Calculated properties

According to DFT-r2SCAN, BiS2 (C2/m) has a high-frequency dielectric constant ε∞ (r2SCAN) of 11.93.

At the r2SCANh level, Bi6LuLa17O36 (P1) shows a magnetic moment of 0.00 μ_B/atom.

At the DFT-r2SCAN level, GaSm3C (Pnma) (remark: 4f levels left out) shows a computed bandgap of 0.00 eV.

At the r2SCAN+D4 level, Ag2ICl4 (C2/m) shows an E_form of -0.47 eV/atom.

According to the study of a defect in HSE06 (with r2SCAN's lattice and size correction), a substitutional Se impurity at the Si site in SiO2 (Pm-3m) has a donor ionisation energy EC − ED calculated with HSE06 of 6.36 eV, an EA − E_VBM of the defect (HSE06) of 6.07 eV and a deepest defect level from the nearest band edge (HSE06) of 1.28 eV.

According to DFT-r2SCAN, a neutral Se-site vacancy in Si2Se (Cmcm) (Se-rich growth conditions) has a formation enthalpy of 2.58 eV.

At the r2SCAN+rVV10 level, Ag16Sn7WTe16Se8 (Pm) shows a G of 10 GPa and an E-modulus of 28 GPa.

At the the study of adsorption in HSE06 (starting from r2SCAN's structures) level, a (010)-oriented surface of FeKF4 (Cmcm) shows an energy of adsorption of CO from the Heyd–Scuseria–Ernzerhof (HSE06) functional of -0.10 eV.

At the r2SCAN+rVV10 level, SnBeAg2SeS3 (Cm) shows a crystallographic density Dx of 4.99 g/cc, a decomposition energy (negative if stable) of 71 meV/atom and a cohesion energy of 3.68 eV/atom.

According to DFT-r2SCAN, the (100) surface of Sc6Te2Se (C2/m) has a work function Φ of 3.69 eV.

According to DFT-r2SCAN, NiNbB2 (Pnma) has a crystallographic density Dx of 7.52 g/cc, a decomposition energy (negative if stable) of -34 meV/atom, a cohesion energy of 6.54 eV/atom and an electronic DOS g(EF) of 0.23 per eV per atom.

At the DFT-r2SCAN level, Al5Rh2 (P63/mmc) shows a G of 86 GPa and an E-modulus of 214 GPa.

According to DFT-r2SCAN, Y4C7 (P21/c) has a mean atomic volume of 14.5 Å³ per atom.

According to DFT-r2SCAN, Co9Lu2Ca (R-3m) has a vF (rms) of 2.53 10⁵ m/s, an unscreened plasma frequency along a of 3.13 eV, a plasma energy along the b direction of 3.13 eV and a plasma energy along the c direction of 3.26 eV.

At the optB86b-vdW level, BiLaOTe2 (P4/nmm) shows an E_form of -1.61 eV/atom.

According to DFT-r2SCAN, ZnFeTi4 (P4/mmm) has a G of 67 GPa and an E-modulus of 173 GPa.

According to DFT-PBEsol, a (210)-oriented surface of FeB-type TiSi (Pnma) has a work function Φ of 4.45 eV.

At the DFT-r2SCAN level, the (103) surface of La3SbSe2 (Immm) shows a work function Φ of 2.76 eV.

At the DFT-r2SCAN level, a (103)-oriented surface of LuSr4Ba11O16 (I4/mmm) shows a specific surface energy of 0.51 J m⁻².

According to r2SCAN+D4, GaBiSe3 (Ama2) has a magnetic moment of 0.00 μ_B/atom.

At the DFT-HSE06 level, GaCdAgTe3 (C2221) shows a computed bandgap of 1.28 eV.

According to DFT-r2SCAN, a (110)-oriented surface of AuLaSrSi3 (Fmmm) has a work function Φ of 3.24 eV.

At the DFT-r2SCAN level, Pb7Ni8InI8O48 (P1) shows a crystallographic density Dx of 6.64 g/cc, a decomposition energy (negative if stable) of 5 meV/atom and a cohesion energy of 3.66 eV/atom.

At the DFT-HSE06 level, LiCu3TiTe4 (P-43m) shows a computed direct band gap of 2.09 eV and a computed Eg^SOC of 1.63 eV. As measured, it has a band gap of 1.34 eV (powder, diffuse reflectance).

At the r2SCAN+rVV10 level, ZnHg3S4 (P-43m) shows a crystallographic density Dx of 6.92 g/cc, a decomposition energy (negative if stable) of 42 meV/atom and a cohesion energy of 2.39 eV/atom.

At the DFT-r2SCAN level, Cd2HgSr (Cmcm) shows a mean atomic volume of 26.5 Å³ per atom.

At the r2SCAN+rVV10 level, the (210) surface of Bi12GaO20 (I23) shows a work function Φ of 5.38 eV.

At the r2SCAN+rVV10 level, MgZrO3 (R3c) shows an equilibrium morphology flatness of 1 and an area-weighted mean surface energy from the Wulff construction of 1.94 J m⁻².

At the DFT-r2SCAN level, Hf2GaC (P63/mmc) shows a G of 110 GPa and an E-modulus of 265 GPa.

At the DFT-r2SCAN level, Zr4InSe8 (R-3m) shows a γ (most stable face and termination) of 0.04 J m⁻².

According to DFT-r2SCAN, a N interstitial in V2SiO7 (Pa-3) has a Δμ_tot of the cell upon incorporation of a single N atom of 1 Bohr magnetons.

At the r2SCAN+rVV10 level, InSbTe4 (Cmc21) shows a crystallographic density Dx of 5.64 g/cc, a decomposition energy (negative if stable) of 114 meV/atom and a cohesion energy of 2.67 eV/atom.